Tutton's salt (NH4)2Co(SO4)2·6H2O: calculated and measured properties

Curie-Weiss temperature: calculated: r²SCAN+U+rVV10 0.026 K | expt.: -22 K (Curie-Weiss fit to paramagnetic susceptibility)
Density: calculated: r²SCAN+U+rVV10 1.99 g/cm³ | expt.: 1.9 g/cm³ (monoclinic); 1.902 g/cm³ (298 K)
Volume: calculated: r²SCAN+U+rVV10 8.46 Å³/atom | expt.: 8.86 Å³/atom (298 K, diffraction)